Simulation summary

IBrCl2 [P-1] was studied in HSE06+D3, where its calculated band gap equals 2.71 eV. TlSbF6 [C2/m] was studied in sX-LDA, where its calculated band gap equals 4.86 eV. Sc2InYN4 [Cmmm] was studied in LDA, where its calculated band gap equals 0.63 eV. KRhTeSe [R3m] was studied in PBEsol+DMFT, where its calculated band gap equals 1.11 eV. Within HSE06, cubic BAs [F-43m] is found to have a calculated band gap of 1.83 eV. When BAs (F-43m) is measured, the band gap is 1.82 eV (cubic (zinc blende), single crystal, 300 K, UV-visible absorption). Within HSE06, LiSnP [P6_3mc] (on the lattice of LiZnP) is found to have a calculated band gap of 0.00 eV. Ba4SbAs3O14 [C2/m] was studied in HSE06, where its calculated band gap equals 2.07 eV. Within PBEsol, HfNb5C3N3 [P3m1] is found to have a calculated band gap of 0.00 eV. In4PNSb2 [Amm2] was studied in SCAN+rVV10, where its calculated band gap equals 0.00 eV. Within evGW0@r²SCAN, Ba2ZrSnO6 [Fm-3m] is found to have a calculated band gap of 6.40 eV. As measured, BaZr0.5Sn0.5O3 (alloy, Pm-3m) has a band gap of 4.2 eV (UV-vis diffuse reflectance at room temperature). Within HSE06, In2SbTe [P4/mmm] (on the lattice of Sc2SbTe) is found to have a calculated band gap of 0.00 eV. In4SbBi3 [P-43m] was studied in HSE06, where its calculated band gap equals 0.00 eV.